[HSEsol] AlScO3 perovskite (Pnma): V/N = 9.1 A^3/atom; vs expt.: volume 9.30 Å³/atom (293 K, diffraction)
[r²SCAN+U] triclinic FeVO4 (P-1): V/N = 13.0 A^3/atom; vs expt.: volume 12.85 Å³/atom (diffraction)
[DFT (r2SCAN)] Ti7C6 (R-3): shear modulus of elasticity = 178 GPa, Young's modulus of elasticity = 420 GPa
[DFT (r2SCAN)] Cu4YO8(001) slab (P-1): surface energy σ = 0.19 J m⁻²
[hybrid DFT (HSE06)] CaLi2SiO4 (I-42m): calculated lowest direct bandgap = 7.73 eV
[B3LYP] InCu15LiB15S32 (P1): V/N = 15.2 A^3/atom
[r²SCAN+U] Bi5Lu3O12 (P2_12_12_1): V/N = 15.8 A^3/atom
[r²SCAN+rVV10] Ti12N13(0001) slab (P-3m1): E_vac − E_F = 6.91 eV
[DFT (r2SCAN)] MoIn30ZnO32 (P4mm) (remark: the magnetic order is undecided): net magnetization = 0.03 μ_B/atom
[DFT (r2SCAN)] ordered TiGe0.125Si0.875(001) slab (P-1): surface energy σ = 1.87 J m⁻²
[r²SCAN+U+rVV10] TiF4 (I41/a): bulk modulus B_0 = 29 GPa
[DFT (r2SCAN)] ordered Zr0.25Ti0.75O2 (P2/c): shear modulus of elasticity = 85 GPa, Young's modulus of elasticity = 223 GPa
[hybrid DFT (HSE06)] AgLiF4 (I4/mcm): calculated band gap = 3.08 eV
[DFT (LDA)] Cu2Te(001) slab (C2/m): surface energy σ = 0.13 J m⁻²
[band alignment in G0W0 (on r²SCAN's bands)] Y2Sc2O6H2Se(0001) slab (R-3m): G0W0 ionization potential = 2.38 eV, electron affinity χ at the G_0W_0 level = -0.87 eV
[DFT (r2SCAN)] HfSr2GeO6(121) slab (I4/m): surface energy σ = 1.37 J m⁻²